| compound | symmetry | case | method | remark | result | observed |
|---|---|---|---|---|---|---|
| Mo3S4Se2 | Cm | - | PBE+D3(BJ) | doubtful | electron effective mass 0.61 m0 | - |
| ordered Ge0.125Si0.875 | P-43m | V_{Si}^0 (next to 1 Ge and 3 Si), 32-atom cell, Ge-rich | SevenNet-0 (machine-learned potential) | - | E_f 1.98 eV | - |
| SnGe2SeTe2 | P3m1 | (11-20) facet, 6.3 Å film | PBE0@PBE | - | computed Eg (direct) 1.597 eV | - |
| Cd2ZnTe3 | P3m1 | (11-20) facet, 6.9 Å film | LDA | - | EA 4.04 eV | - |
| K2NaAlP2 | Ibam | - | PBE | - | shear modulus (VRH average) 16.57 GPa; isotropic Young's modulus in the Voigt–Reuss–Hill (VRH) scheme 40.58 GPa; ν (Hill average) 0.224; aggregate compressional wave velocity VP 4.778 km/s; shear sound speed (polycrystalline) 2.849 km/s; Debye temperature from elastic constants 317.9 K | - |
| Zr6CN5 | C2/m | (100) facet, 14.7 Å film | optB86b-vdW | - | workfunction 2.98 eV | - |
| ordered In0.5Ga0.5S0.5Se0.5 | - | two-dimensional crystal | HSE06@PBE | doubtful | E_vac − E_VBM 6.69 eV | - |
| TiSiO4 | F-43m | - | HSE06 | - | computed widest band gap in the vicinity of the Fermi level 5.864 eV; computed energy gap between occupied and unoccupied states 5.864 eV | - |
| InSe | Pnnm | (010) facet, 22.2 Å film | SCAN | - | workfunction 4.58 eV | InSe (R3m): work function 4.5 eV ((001) face, XPS secondary-electron cutoff) |
| Ta2ZnS4 | P-3m1 | two-dimensional crystal, 1 layer | PBE+D3(BJ) | - | E_vac − E_VBM 5.40 eV | - |
| ScAl2N3 | P3m1 | N_{Al}^0 (site 2 of 2), 24-atom cell, from the pure elements | PBEsol | - | E_f 8.73 eV | - |
| ferroelectric LiNbO3 | R3c | - | PBE | - | shear modulus (VRH average) 41.20 GPa; isotropic Young's modulus in the Voigt–Reuss–Hill (VRH) scheme 108.9 GPa; elastic tensor component C11 174.3 GPa; elastic tensor component C12 63.58 GPa; elastic tensor component C13 57.70 GPa; elastic tensor component C33 208.3 GPa | shear modulus 68 GPa, Young's modulus 170 GPa, C11 203 GPa (single crystal), C12 53 GPa (trigonal, single crystal, 298 K), C13 75 GPa (single crystal, constant field), C33 245 GPa (single crystal) |
| ordered AlP0.5As0.5 | R3m | - | r2SCAN+rVV10 | - | mean atomic volume 21.6 Å³/atom | - |
| FeGa3 | P42/mnm | (001) facet, 13.1 Å film | AM05 | doubtful | workfunction 4.30 eV | - |
| NaLi2C3 | Imm2 | - | r2SCAN | doubtful | direction-averaged hole mass mh (harmonic mean) 2.591 m0 | - |
| Si4Ge3C | P-43m | - | PET-OMat-S (machine-learned potential) | - | shear sound speed (polycrystalline) 3.621 km/s; Debye temperature from elastic constants 453.8 K | - |
| ordered Cd0.5Zn0.5Te | P3m1 | (11-20) facet, 9.0 Å film | WC | doubtful: it includes the strain energy of another functional's geometry | γ_surf 0.24 J/m2 | - |
| ordered Ta0.75Nb0.25S1.75Se0.25 | P3m1 | V_{S}^0 (site 5 of 7), 36-atom cell | PBE+D3(BJ) | - | mean radial displacement of the defect's first coordination shell (positive outward) 0.238 Å; largest host-atom relaxation distance 0.564 Å | - |
| NaLaScNbO6 | C2/m | Ca substituting for La, 1 in 4 | PBEsol | - | cell spin magnetic moment 1 μ_B; largest local magnetic moment (spin contribution) 0.083 μ_B | - |
| MnCo3 | Pm-3m | (111) surface, 3.9 Å film | PBEsol | doubtful | workfunction 5.31 eV | - |
| B1 YSb | - | (001) facet, 15.3 Å film | revPBE | - | near-Fermi-level density of states (DOS, window half-width ≈ 0.2 eV) 0.139 states/eV per atom | - |
| Ta2TiC3 | Immm | (001) facet, 18.8 Å film | PBE | - | near-Fermi-level density of states (DOS, window half-width ≈ 0.2 eV) 0.322 states/eV per atom | - |
| delafossite CuScO2 | R-3m | - | PBE | - | lattice parameter a 3.249 Å; cell length c 17.20 Å | a = 3.216, c = 17.089 Å (3-layer polytype, diffraction) |
| HfZrCN | R3m | N_{C}^0, under +2% of biaxial strain in the (0001) plane, 28-atom cell | PBE | - | near-Fermi-level density of states (DOS, window half-width ≈ 0.4 eV) 0.256 states/eV per atom | - |
| Sb2S3 | R-3m | two-dimensional crystal, 1 layer | r2SCAN+rVV10 | doubtful: it includes the strain energy of another functional's geometry | ΔEf -0.26 eV/atom | - |
| monoclinic MoTe2 | - | two-dimensional crystal, 1 layer | LDA | - | ΔEf -0.15 eV/atom | - |
| CsCl-type YRh | - | Ir_{Rh}, 6.25% Ir | PBEsol | doubtful: the k-mesh, or the interpolation on it, may be too coarse | near-Fermi-level density of states (DOS, window half-width ≈ 0.4 eV) 0.448 states/eV per atom | - |
| Ruddlesden–Popper Cs2CdCl4 | I4/mmm | (100) facet, 13.4 Å film | PBE | - | average nearest-neighbor distance 2.882 Å; slab thickness d between the centres of the outermost atoms 11.05 Å; min. internuclear distance 2.541 Å | - |
| CuAu-ordered AlGaAs2 | P-4m2 | - | MACE-MPA-0 (machine-learned potential) | - | bulk modulus B0 74 GPa | - |
| BeZn2SSe2 | P3m1 | (11-20) facet, 3.8 Å film | r2SCAN | - | γ_surf 0.26 J/m2 | - |
| HfNbB4 | Immm | - | RPBE | - | mean atomic volume 9.8 Å³/atom | - |
| Ga5BP6 | P3m1 | B_{Ga}^0 (site 2 of 5), 36-atom cell, from the pure elements | MACE-MPA-0 (machine-learned potential) | - | E_f 1.24 eV | - |